Simulation summary

formula & space group & system & expt. & functional & result \\
\hline
ZrSiO4 & I41/amd & - & band gap 7.1 eV (estimate from synchrotron-excited luminescence spectra) & HSE06 hybrid DFT & calculated largest gap near E$_F$ 6.495 eV; calculated gap between the highest occupied and lowest unoccupied levels 6.495 eV \\
Hf$_2$CoNi$_6$ & - & (001)-cut slab, approximately 12 Å thick, indexed in the unit cell of the ordered structure & - & HSE06 hybrid DFT & density of states N(E) averaged over approximately E$_F$ ± 0.2 eV 0.335 states/eV per atom; spin polarization near E$_F$ 6.01 %; maximum spin magnetic moment on a single atom 1.914 μ_B \\